Computed values

crystal & symmetry & case & experiment & theory & remark & result \\
\hline
MgCd2S3 & Cm & - & - & LAK & - & mean electron mass 0.23 electron masses \\
Ga4LuIn3O12 & R3 & - & - & GGA-PBEsol & - & mean electron mass 0.23 electron masses \\
FeCo2Ni & Cmmm & point defect Al(Ni), 25% Al doping & - & GGA-PBEsol & - & density of states within about 0.4 eV of the Fermi level 1.095 states/eV per atom; spin polarisation near the Fermi level -60.90 %; net spin moment of the cell 24.52 μB; largest spin moment on one atom 2.595 μB \\
In3AlP2As2 & R3m & neutral In-on-As antisite (next to 1 Al and 3 In), 32-atom cell & - & GGA-PBE & doubtful & net spin moment of the cell 0.185 μB; largest spin moment on one atom 0.027 μB \\
α-MgCl2 & R-3m & sheet, 2 layers & - & PBE+D3(BJ) & - & mean electron mass 0.38 electron masses \\
W2MoS4Se2 & P3m1 & neutral point defect v(Se) (site 1 of 2), periodic cell with 36 atoms & - & PBE+D3(BJ) & - & mean outward shift of the defect site's first shell of neighbours -0.082 Å; largest shift of a host atom 0.087 Å \\
TiPt2S2Se4 & P3m1 & - & - & GFN1-xTB (tight binding) & - & density of states within about 0.4 eV of the Fermi level 0.800 states/eV per atom \\
TiGeSi & P2/c & - & - & GGA-PBE & - & density of states within about 0.4 eV of the Fermi level 0.370 states/eV per atom \\
Mg2Si (111) surface & Fm-3m & 14.6-Å-thick slab & - & RPBE & - & electron affinity 2.70 eV \\
NbS & P-3m1 & neutral point defect C(i), periodic cell with 36 atoms & - & r²SCAN & - & density of states within about 0.4 eV of the Fermi level 0.552 states/eV per atom \\
MgC2 & I4/mmm & - & - & HSE06@PBE & - & calculated band gap 2.78 eV \\
Ga5As3Sb2 & Cm & (010) surface, 8.4 Å film & - & SCAN & doubtful: it includes the strain energy of another functional's geometry & surface energy 0.61 J/m² \\
AgGaBr4 & C2/m & - & - & PBE+D3 & - & hole mass (harmonic mean over directions) 1.056 m_e \\
Hf5CP2N2 & Cm & - & - & r²SCAN & - & volume 14.3 Å³ per atom \\
RuNiAl4 (11-20) surface & R-3m & 4.0-Å-thick slab & - & GGA-PBEsol & - & density of states within about 0.2 eV of the Fermi level 0.717 states/eV per atom \\
1T-HfS2 & P-3m1 & two-dimensional (2D) nanosheet, 1 layer thick & - & PET-MAD-S 1.6 (machine-learned potential) & doubtful: it includes the strain energy of another functional's geometry & energy of formation -1.82 eV per atom \\
Zr2Ni2In (100) surface & P4/mbm & 7.1-Å-thick slab & - & GGA-PBEsol & - & density of states within about 0.2 eV of the Fermi level 0.983 states/eV per atom \\
TaNbCN & P3m1 & (11-20) surface, 6.0 Å film & - & PET-OMAD-S (machine-learned potential) & - & surface energy 3.17 J/m² \\
Al2O3 & R-3 & neutral point defect v(O), O-rich limit, 40-atom supercell & - & MACE-MPA-0 (machine-learned potential) & - & defect formation energy 7.68 eV \\
ordered Mg0.5Zn0.5O & P3m1 & at a (0001) biaxial strain of -4.5% & Mg0.5Zn0.5O (alloy): band gap 4.5 eV (film) & HSE06@PBE & - & calculated widest gap near the Fermi level 3.597 eV; calculated gap between filled and empty levels 3.597 eV \\
TaSiC2 (11-20) surface & R3m & 8.0-Å-thick slab & - & GGA-PBE & - & work function 4.15 eV \\
TiCrB4 & P6/mmm & point defect Hf(Ti), substituted fraction x = 1/4 & - & WC & - & density of states within about 0.4 eV of the Fermi level 0.480 states/eV per atom; spin polarisation near the Fermi level 47.50 %; net spin moment of the cell 5.905 μB; largest spin moment on one atom 1.445 μB \\
ordered TiAl0.5Ga0.5O3 & R3 & - & - & MACE-MPA-0 (machine-learned potential) & - & volume 10.1 Å³ per atom \\
TiSiN2O & Cc & - & - & GGA-PBEsol & - & bulk modulus 108 GPa \\
PtPdSi & I-4m2 & point defect Au(Pd), substituted fraction x = 1/8 & - & GGA-PBEsol & - & substitution energy 1.39 eV \\
LaAu (010) surface & Cmcm & 22.7-Å-thick slab & - & r²SCAN & - & work function 2.73 eV \\
ordered MgS0.5Se0.5 & P-4m2 & - & - & GGA-PBEsol & - & volume 24.3 Å³ per atom \\
ordered Ta1.5Nb0.5O5 & Cm & - & - & GGA-PBE & - & calculated band gap 1.93 eV \\
WRuO4 & P-421m & - & - & PET-OMat-S (machine-learned potential) & without LO-TO splitting & top optical phonon 773 cm⁻¹ \\
TaVRu2 (110) surface & P4/mmm & 4.1-Å-thick slab & - & GGA-PBEsol & - & work function 4.56 eV \\
IrAl & - & film with its surfaces parallel to the (110) planes, approximately 11 Å thick, with Zr on the outermost Al sites & - & GGA-PBEsol & - & work function 3.89 eV \\
PdCoO2 delafossite (11-20) surface & - & 8.4-Å-thick slab & PdCoO2 (R-3m): work function 7.8 eV (single crystal, (0001) face, scanning tunnelling microscopy) & GGA-PBEsol & - & work function 4.69 eV \\